According to HISS, BiBr3 (C2/m, No. 12) (biaxially strained by +1% in the (001) plane, cell otherwise fixed) has a calculated E_g (direct) of 3.751 eV.
Experiment gives unstrained CdS (P63mc) a band gap of 2.4 eV (295 K). At the DFT (r2SCAN) level, hexagonal CdS (+3% (0001) biaxial strain) shows a calculated E_g (direct) of 1.502 eV.
According to DD-RSH-CAM, Mg2HgZn5Se8 (P3m1, No. 156) (ε_[11-20] = +3%, uniaxial) has a calculated E_g (direct) of 1.951 eV.
At the hybrid DFT (HSE06) level, K2TiTeO6 (Fm-3m, No. 225) shows a calculated E_g (direct) of 3.118 eV and a median optical transition energy of 9.383 eV.
At the GLLB-SC level, LiSn2I5 (C2, No. 5) (ε_[100] = +2%, uniaxial) shows a calculated E_g (direct) of 2.303 eV.
According to hybrid DFT (HSE06), CdHgZn2Se4 (Amm2, No. 38) has a calculated E_g (direct) of 1.282 eV.
When Cs2AgBiBr6 (Fm-3m) is measured, the smallest direct gap is 2.5 eV (film, optical absorption). According to HSE03, Cs2AgBiBr6 double perovskite (under 4 GPa pressure) has a calculated E_g (direct) of 3.058 eV.
At the HSE12s level, Cu3TaS2Te2 (Cmm2, No. 35) (under 6 GPa pressure) shows a calculated E_g (direct) of 2.027 eV.